DFT results

Mg2P2O6·10H2O in P-1 | HSE06 hybrid DFT | calculated band gap: 5.9 eV
trigonal FePdPt in P3m1, trigonal | r2SCAN meta-GGA | volume: 14 Å³/atom
cubic TiIrP in F-43m, cubic | r2SCAN meta-GGA | volume: 16 Å³/atom
orthorhombic LuFe10Si2 in Immm, orthorhombic | r2SCAN meta-GGA | volume: 13 Å³/atom
orthorhombic Li3CoMnAlMo2O8 in C222, orthorhombic | r²SCAN+U | formation energy: -2.2 eV/atom
SnNbO3 in C2/c | r²SCAN+rVV10 | density: 5.96 g/cm³ | energy above competing phases: 117 meV/atom | cohesive energy: 6.01 eV/atom | states at Fermi level: 0.09 per eV per atom
cubic Ga8GeAs6Te in F-43m, cubic | r2SCAN meta-GGA | bulk modulus: 66 GPa
rhombohedral Ti2Mn3Co in R-3m, rhombohedral | r2SCAN meta-GGA | volume: 14 Å³/atom
orthorhombic Rh2Si2Se in Pbcn, orthorhombic | r²SCAN+rVV10 | magnetic moment: 0.0 μB/atom
orthorhombic LaFe5P3 in Cmcm, orthorhombic | r2SCAN meta-GGA | formation energy: -0.6 eV/atom
body-centered cubic Sn, nonmagnetic calculation | r²SCAN+rVV10 | volume: 26 Å³/atom [lab value: Sn (I41/amd): volume = 27.05 Å³/atom (diffraction)]
wurtzite MgTe | derived from the RPA on a second structure type (on r²SCAN's orbitals) | absolute RPA energy difference from the rock-salt form: 50 meV per atom